DFT results

Within r²SCAN+rVV10, monoclinic (N<sub>2</sub>O)(Br<sub>2</sub>) (P2<sub>1</sub>) is found to have a density of 2.99 g/cm³, an energy above competing phases of 155 meV/atom and a cohesive energy of 3.01 eV/atom. Within r²SCAN, NbGeSb (P4/nmm) is found to have a bulk modulus of 132 GPa. orthorhombic Ni<sub>2</sub>F<sub>5</sub> (C222<sub>1</sub>) was studied in r²SCAN+U, where its net magnetic moment equals 0.00 μB per atom. monoclinic C<sub>2</sub>N<sub>2</sub>S (Cm) was studied in r²SCAN+D4, where its calculated band gap equals 4.25 eV. Within r²SCAN, monoclinic Cr<sub>2</sub>NbWO<sub>8</sub> (Cm) is found to have a volume of 12.3 Å³ per atom. tetragonal CdFeI<sub>4</sub> (I-4) was studied in r²SCAN+rVV10, where its largest atomic moment equals 3.44 μB, its magnetisation equals 0.00 T and its lead of parallel spins over the best other order equals -3 meV per magnetic atom. triclinic NiSO<sub>4</sub>·4H<sub>2</sub>O (P1) was studied in r²SCAN+rVV10 (remark: the magnetic order is undecided), where its largest atomic moment equals 1.70 μB, its magnetisation equals 0.17 T and its lead of parallel spins over the best other order equals 0.0 meV per magnetic atom. K3LiSiO4 (C2) was studied in PBE, where its density equals 2.38 g/cm³, its energy above competing phases equals 16 meV/atom and its cohesive energy equals 4.47 eV/atom. orthorhombic Ca<sub>2</sub>PdH<sub>4</sub> (Imm2) was studied in HSE06, where its calculated least direct gap equals 1.62 eV. Within PBE, zinc-blende HgS (211) is found to have a surface energy of 0.17 J/m². Within r²SCAN+U, rhombohedral Mn<sub>2</sub>AlSbO<sub>6</sub> (R3) is found to have a formation energy of -2.28 eV per atom. gamma′-Fe<sub>4</sub>C (Pm-3m) was studied in r²SCAN, where its density equals 7.08 g/cm³, its energy above competing phases equals 166 meV/atom, its cohesive energy equals 5.09 eV/atom and its states at Fermi level equals 0.71 per eV per atom. Within r²SCAN, trigonal RbNbWO<sub>6</sub> (P3) is found to have a formation energy of -2.56 eV per atom. Within r²SCANh, monoclinic AgAuO<sub>2</sub> (P2<sub>1</sub>/c) is found to have a formation energy of -0.18 eV per atom. monoclinic RbBa<sub>2</sub>Br<sub>5</sub> (P2<sub>1</sub>/c) was studied in DD-RSH-CAM with spin-orbit coupling, where its calculated band gap equals 7.11 eV. Within PBE, cubic CaTm<sub>2</sub>O<sub>4</sub> (Fd-3m) is found to have a volume of 15.4 Å³ per atom. Within r²SCAN+U, MnH2P2O7 (C2/c) is found to have a calculated least direct gap of 4.72 eV. RbMn2AlO6 (P2/m) was studied in r²SCAN+rVV10 (remark: the magnetic order is undecided), where its net magnetic moment equals 0.60 μB per atom. monoclinic RbGaO<sub>2</sub> (C2/c) was studied in r²SCAN, where its density equals 4.03 g/cm³ and its cohesive energy equals 4.18 eV/atom. cubic ordered CsIn<sub>0.5</sub>Ga<sub>0.5</sub>Br<sub>3</sub> (Fm-3m) was studied in rev-vdW-DF2, where its density equals 4.36 g/cm³ and its energy above competing phases equals 11 meV/atom. NiBr2 (Pnnm) (no spin) was studied in r²SCAN+rVV10, where its calculated least direct gap equals 0.69 eV. Experimentally, NiBr2 (R-3m) has a band gap of 3.5 eV (single crystal, 100 K, photoconductivity). Within r²SCAN, tetragonal NdRuSi (P4/nmm) is found to have a formation energy of -0.83 eV per atom. orthorhombic U<sub>2</sub>O<sub>2</sub>Cl<sub>5</sub> (Cmmm) was studied in r²SCAN+rVV10, where its formation energy equals -2.59 eV per atom. As measured, U2O2Cl5 (phase not stated) has a formation enthalpy of -2.5305 eV/atom (single crystal, 298 K). In₂RhNi (Fm3̄m) was studied in r²SCAN, where its density equals 10.21 g/cm³, its energy above competing phases equals 87 meV/atom, its cohesive energy equals 4.00 eV/atom and its states at Fermi level equals 0.60 per eV per atom.